Calculated properties

DFT-r2SCAN run on AgZn2GaSe4 (I-42m) finished: cell volume per atom = 23.8 Å³/atom
DFT-r2SCAN run on Sc0.2Y1.8Si2O7 (C2/m), random solid solution finished: cell volume per atom = 12.9 Å³/atom
DFT-r2SCAN run on GaAs0.107P0.893 (P63mc), random solid solution finished: cell volume per atom = 20.5 Å³/atom
DFT-r2SCAN run on TlCu2S2 (I4/mmm) finished: cell volume per atom = 19.2 Å³/atom; vs experimental value: volume 19.09 Å³/atom (diffraction)
r2SCAN+rVV10 run on Cu2GeTe2.267S0.733 (Imm2), random solid solution finished: cell volume per atom = 24.1 Å³/atom
r2SCAN+rVV10 run on MgSe0.75Te0.25 (P63mc), random solid solution finished: cell volume per atom = 27.7 Å³/atom
DFT-r2SCAN run on ZnSi0.125Ge0.875P2 (I-42d), random solid solution finished: cell volume per atom = 19.8 Å³/atom
DFT-r2SCAN run on Hf2Ge0.25Si0.75 (I4/mcm), random solid solution finished: cell volume per atom = 18.7 Å³/atom